First-principles data

In experiments on MgO (Fm-3m), the static permittivity is 9.6 (298 K). r2SCANh gives periclase (MgO) a low-frequency dielectric constant of 10.
Experimentally, CaSiN2 (Pbca) has an optical gap of 4.5 eV (at an unstated temperature, by diffuse reflectance). r2SCAN-L predicts that orthorhombic CaSiN2 has a calculated band-gap energy of 3.8 eV.
r2SCAN meta-GGA gives BaFeF4 (Cmc21) a cohesive energy of 4.99 eV atom⁻¹.
r2SCAN meta-GGA gives NaCaB5O6(OH)6·5H2O (P-1) an a-axis lattice constant of 6.611 Å, a b of 8.747 Å, a unit-cell edge length c of 12.760 Å, an α of 105.25 °, a β of 90.35 ° and a γ of 108.92 °.
Experiment gives YTiO3 (Pnma) a highest zone-centre phonon of 650 cm⁻¹ (single crystal, 80 K, polarized Raman scattering). r2SCAN+U, harmonic gives orthorhombic YTiO3 (remark: without LO-TO splitting) a top zone-centre optical mode of 643 cm^-1.
As measured, Sr3Ga3TaSi2O14 (P321) has a volume of 13.15 Å³/atom (diffraction). revPBE predicts that langasite-type Sr3Ga3TaSi2O14 has a mean atomic volume of 14 Å³/atom.
Experiment gives Fe2MnSi (Fm-3m) a volume of 10.92 Å³/atom (diffraction). B3LYP gives Fe2MnSi (Fm-3m) a mean atomic volume of 13 Å³/atom.
PBE0 gives NaH3Se2O6 (P21/c) a mean atomic volume of 13 Å³/atom.
As measured, K3SmGa3B12S12I (P6322) has a = 12.921, c = 9.318 Å (293 K, diffraction). rev-vdW-DF2 predicts that K3SmGa3B12S12I (P6322) has an a-axis lattice constant of 12.874 Å and a unit-cell edge length c of 9.288 Å.
DFT-LDA gives CeRu2Si2 (I4/mmm) a net spin moment of 0.0 μB per atom.
vdW-DF-cx predicts that alpha-SnSe (Pnma) has an elastic stiffness c33 of 46.1 GPa, an elastic stiffness c44 of 44.7 GPa and an elastic stiffness c66 of 17.7 GPa.
Experimentally, CsPb2Br5 (I4/mcm) has a bulk modulus of 11.5 GPa (tetragonal layered, high-pressure diffraction). r2SCAN, Reuss's bound, as under hydrostatic pressure gives tetragonal CsPb2Br5 (I4/mcm) an incompressibility of 13 GPa.
In the lab, SiSe2 (phase not stated) shows a band gap of 2.4 eV. LAK gives orthorhombic SiSe2 (Ibam) a calculated band-gap energy of 2.4 eV.
DFT (PBE) predicts that D022 VAl3 has a net spin moment of 0.0 μB per atom.
DD-RSH-CAM with spin-orbit coupling gives vacancy-ordered double perovskite Rb2SnBr6 (Fm-3m) (on the r2SCAN+rVV10 structure) a calculated band-gap energy of 3.6 eV.
r2SCAN+D4 gives cubic Co3O4 (remark: the highest polar mode's) an ωTO(Γ) of 658 cm^-1.
Experiment gives Ta2Al (P42/mnm) a = 9.828, c = 5.232 Å (Nb2Al type). revPBE gives sigma-Ta2Al (P42/mnm) an a-axis lattice constant of 9.986 Å and a unit-cell edge length c of 5.240 Å.
Experimentally, Cd4As2I3 (Pa-3) has a = 12.993 Å (diffraction). r2SCAN+D3 predicts that Cd4As2I3 (Pa-3) has an a-axis lattice constant of 13.029 Å.
As measured, Co2FeSi (Fm-3m) has a = 5.658 Å. DFT-LDA gives Co2FeSi (Fm-3m) an a-axis lattice constant of 5.484 Å.
DFT-LDA predicts that CsErZnTe3 (Cmcm) has a formation enthalpy of -1.1 eV atom⁻¹.
r2SCAN+rVV10 predicts that Ba2B6O9(OH)4 (P21) has an a-axis lattice constant of 6.787 Å, a b of 8.690 Å, a unit-cell edge length c of 8.405 Å and a β of 100.58 °.
As measured, Be3Al2Si6O18 (P6/mcc) has a static permittivity of 6.75 (beryl). DFT-LDA gives Be3Al2Si6O18 (P6/mcc) a low-frequency dielectric constant of 5.
vdW-DF-cx gives W5B21 (P63/m) a formation enthalpy of -0.2 eV atom⁻¹.
r2SCANh predicts that sulvanite Cu3NbSe4 has a mean atomic volume of 23 Å³/atom.